## Pd3GeSi2 in P4/mmm
PBEsol results
energy of formation: -0.37 eV/atom

## Ir2SbAsSe2 in P21
WC results
hole mass (harmonic mean over directions): 0.438 m_e

## AlB2-type yttrium diboride in P6/mmm
rev-vdW-DF2 results
volume: 12.0 Å³/atom
observed: volume 11.98 Å³/atom (diffraction)

## NaCuC2 in P4/mmm, [100] axis strained uniaxially by +1%
r2SCAN+D4 results
remark: doubtful
static permittivity: 6.5

## Ca3BiBrCl2 in P4/mmm
rVV10 results
remark: without LO-TO splitting
top optical phonon: 256 cm-1

## BaGa2S2Te2 in Cccm
PBEsol results
energy of formation: -0.96 eV/atom

## Hf2ThO3I6 in Cm
r2SCAN+D3(BJ) results
mean distance from Th to its 3 nearest neighbours: 2.356 Å
mean distance from Hf to its 3 nearest neighbours: 2.123 Å

## Cu3Au-type Ni3Sn, -1.5% (001) biaxial strain
PBEsol results
lowest optical phonon at the zone centre (negative if imaginary): 142.9 cm⁻¹

## Sc2Cd2C in R-3m
PET-OMat-S (machine-learned potential) results
energy of formation: -0.40 eV/atom

## Ba4SiGeTe8 in Pm
DD-PBE0 results
calculated band gap: 1.56 eV

## Y2ScAg3O6 in C2/m
r²SCAN results
static permittivity: 10.8

## BaPtSn3 in I4mm
optB86b-vdW results
volume: 27.0 Å³/atom

## BeZn3S4 in P-43m, +1.6% axial strain along [001] at fixed cross-section
HSEsol results
calculated band gap: 3.78 eV

## MgAu3 in I4/mmm
r²SCAN results
volume: 17.3 Å³/atom
observed: MgAu3 (Cmcm): volume 16.92 Å³/atom (diffraction)

## Hf2MoFe in Fm-3m
LDA results
density of states within about 0.2 eV of the Fermi level: 1.115 states/eV per atom

## Mg4PdCu in I422
LDA results
calculated band gap: 0.00 eV

## HP-Bi2O3 in P31c, +0.8% biaxial strain in the (0001) plane
GW (G₀W₀@r2SCAN) results
calculated smallest direct gap: 2.465 eV
observed: unstrained Bi2O3 (β, tetragonal, P-421c): band gap 2.58 eV

## YNi4Ge in Cmmm
HSEsol results
calculated band gap: 0.00 eV

## ScCo4Zn in F-43m, +4.5% axial strain along [111] at fixed cross-section
PBEsol+DMFT results
largest lasting moment of a d shell in the paramagnet: 0.651 μB
largest instantaneous moment of a d shell: 1.540 μB
mass enhancement of the quasiparticles: 2.112

## Cd4SnS5 in I4/mmm
MS1 results
density of states within about 0.2 eV of the Fermi level: 0.087 states/eV per atom

## InAsO2 in R-3m
r²SCAN results
density of states within about 0.2 eV of the Fermi level: 0.138 states/eV per atom

## Hg4SSeTe2 in P3m1
r²SCAN results
lowest optical phonon at the zone centre (negative if imaginary): 14.98 cm⁻¹

## Si3GeS4Se4 in P1
rVV10 results
shear modulus (Hill average): 8.24 GPa
Young's modulus (Hill average): 21.43 GPa
highest zone-centre vibration of the computed cell: 543.4 cm⁻¹
energy of mixing from SiSSe and GeSSe in the P21/c structure: 0.664 meV/atom
Poisson's ratio (Hill average): 0.301

## Ba2YS3 in P-3m1
PBEsol results
remark: without LO-TO splitting
top optical phonon: 254 cm-1

## PdNiGe in P4/nmm, +1.5% axial strain along [110] at fixed cross-section
HSE06 results
density of states within about 0.2 eV of the Fermi level: 0.134 states/eV per atom
energy relative to the unstrained cell: 2.548 meV/atom
uniaxial stress, positive in tension: 3.977 GPa

## SrCa3S4 in P4/mmm
PET-OMat-S (machine-learned potential) results
bulk modulus: 55 GPa

## Zr2MoAu in P4/mmm
PBEsol results
elastic constant C13: 121.6 GPa
elastic constant C33: 190.8 GPa
elastic constant C44: 36.52 GPa
Poisson's ratio (Hill average): 0.381
longitudinal speed of sound in a polycrystal: 4.435 km/s
transverse speed of sound in a polycrystal: 1.948 km/s

## ZnPSe2S in P-1
LDA results
volume: 20.4 Å³/atom

## Ba3As2P4N8O6 in P-1
MGGAC results
remark: doubtful
hole mass (harmonic mean over directions): 1.573 m_e

## SmYO2Br2 in Imma
HSE06+D3(BJ) results
largest spin moment on one atom: 4.905 μB

## GaB3As3Sb in P3m1
MS1 results
volume: 17.0 Å³/atom

## NaRb2TlCl6 in R-3
HSE06 results
energy of formation: -1.56 eV/atom